Calculated properties

HSE06+D3 gives a two-dimensional crystal of Se2Te (No. 5) (thickness of 3 layers) an average nearest-neighbor distance ⟨d_NN⟩ of 2.431 angstrom, a vertical distance between the top and bottom atoms of 10.05 angstrom and an average spacing between adjacent layers of 4.143 angstrom. DFT (PBEsol) predicts that Ba2LaRuO6 (R-3) (remark: not the ground state) has a largest atomic spin magnetic moment of 1.666 Bohr magnetons. Experiment gives Ba2LaRuO6 (P-1) an ordered moment of 1.96 μB (powder, for Ru, neutron diffraction). DFT-LDA gives a two-dimensional crystal of BiBr6Rh (No. 5) (thickness of 3 layers) an ionization potential of 6.34 eV. WC predicts that a Co4Ga3Hf2(110) slab (No. 12) (11.1 Å thick film) (remark: doubtful: it includes the strain energy of another functional's geometry) has a surface energy γ of 2.37 J/m2.